Q: What does DFT-HSE06 give for cristobalite-type aluminum orthophosphate (I4̄, no. 82) (-3% biaxial strain in the (001) plane)?
A: The volume is 15 Å3/atom.
As measured, unstrained AlPO4 (P3121) has a volume of 12.89 Å³/atom (diffraction).

Task: estimate the DFT-r2SCAN result for ordered MgCuAs₀.₇₅P₀.₂₅ (I4mm, no. 107).
Answer: computed Eg (direct) 0.316 eV

Q: What does DFT-HSE06 give for TiCu₄Te₄ (I4̄2m, no. 121) (at 8 GPa)?
A: The computed Eg (direct) is 1.884 eV.

Task: estimate the DFT-PBEsol result for PdKCsI₂Cl₂ (P2/m, no. 10) (remark: doubtful).
Answer: electron effective mass 0.47 mₑ

Q: What does DFT-r2SCAN give for AlB5P5As (Pm) (+2% uniaxial strain along [010])?
A: The unit-cell edge length a is 5.821 Å, the unit cell dimension b is 3.389 Å, the c-axis length is 8.248 Å, the volumetric mass density is 3.171 g/cc, the mean NN distance is 2.020 Å and the shortest P–X distance (X in the first shell) is 1.966 Å.

Task: estimate the DFT-r2SCAN result for AgAlS2 (P3m1).
Answer: ΔHf -0.8 eV atom⁻¹

Q: What does DFT-HSE06 give for MgZn6In (P-6m2)?
A: The computed E_gap is 0.0 eV.

Q: What does EAM (force field) give for NiPtCo₄ (P6/mmm, no. 191) (at 3 GPa)?
A: The lowest zone-centre optic mode frequency (negative when imaginary) is -95.38 1/cm.

Q: What does SevenNet-0+D3(BJ) (machine-learned potential) give for POBr (P4/nmm, no. 129) (remark: without LO-TO splitting)?
A: The top zone-centre optical mode is 575 1/cm.

Q: What does DFT-HSE06 give for ordered Al₂CS₀.₅Se₀.₅ (I4̄, no. 82)?
A: The computed Eg (direct) is 2.295 eV and the harmonic mean of the directional hole effective masses is 0.449 mₑ.

Q: What does PET-OMAD-S (machine-learned potential) give for CdBr₃ (C2, no. 5)?
A: The ΔHf is -0.7 eV atom⁻¹.

Q: What does DFT-r2SCAN give for AlPt₂TiLa (I4̄m2, no. 119)?
A: The resistivity ρ at 300 K is 78 μΩ cm.

Task: estimate the DFT-r2SCAN result for RuRb₂ClBr₅ (I4mm, no. 107).
Answer: largest single-site spin moment (m_max) 1.472 μ_B

Task: estimate the DFT-r2SCAN result for thallium(I) hexafluorophosphate (R3̄m, no. 166) (-0.8% biaxial strain in the (0001) plane).
Answer: c-axis length 7.438 Å, volumetric mass density 4.983 g/cc, mean NN distance 1.784 Å, longest Tl bond length in the first coordination shell 3.076 Å and strain perpendicular to the (0001) plane 0.454 %
Experimentally, unstrained TlPF6 (phase not stated) has a density of 4.6 g/cm³ (298 K).

Task: estimate the DFT-HSE06 result for In₂TlK₃I₆ (Cm, no. 8).
Answer: ΔHf -1.1 eV atom⁻¹

Q: What does LAK give for AgRhMg₄ (P4/mmm, no. 123) (at 4.5 GPa)?
A: The DOS near EF (about ±0.2 eV) is 0.267 states/eV per atom.

Task: estimate the DFT-r2SCAN result for HgNaCsTe₂ (I4̄m2, no. 119).
Answer: computed Eg (direct) 0.788 eV

Q: What does r²SCAN-L give for L10 iron platinum?
A: The DOS near EF (about ±0.2 eV) is 0.656 states/eV per atom, the mean magnitude of the group velocity on the Fermi surface is 4.990 10⁵ m/s, the degree of spin polarisation around EF is -46.39 % and the largest single-site spin moment (m_max) is 3.045 μ_B.
In the lab, it shows an ordered moment of 2.8 μB (for Fe, by neutron diffraction, on a bulk sample).

Task: estimate the DFT-r2SCAN result for GaAgZn₂Sr (I4mm, no. 107).
Answer: volumetric mass density 6.269 g/cc, mean NN distance 2.732 Å, unit-cell edge length a 4.418 Å, c-axis length 10.75 Å and mean bond length between the Ag site and its 5 nearest neighbours 2.649 Å

Task: estimate the PET-OMat-S (machine-learned potential) result for Al₃As₂Sb (Imm2, no. 44).
Answer: volume 26 Å3/atom

Q: What does SCAN give for Ga₂AgHf (P4/mmm, no. 123)?
A: The volume is 17 Å3/atom.

Q: What does DFT-PBEsol give for Li2SrPbAs2 (P-3m1)?
A: The ΔHf is -0.7 eV atom⁻¹.

Q: What does DFT-r2SCAN give for calcium scandate (P2₁/m, no. 11)?
A: The electron effective mass is 1.35 mₑ.

Q: What does mBJ give for Sn₂ZrO₆ (P3̄1m, no. 162)?
A: The computed Eg (direct) is 4.780 eV.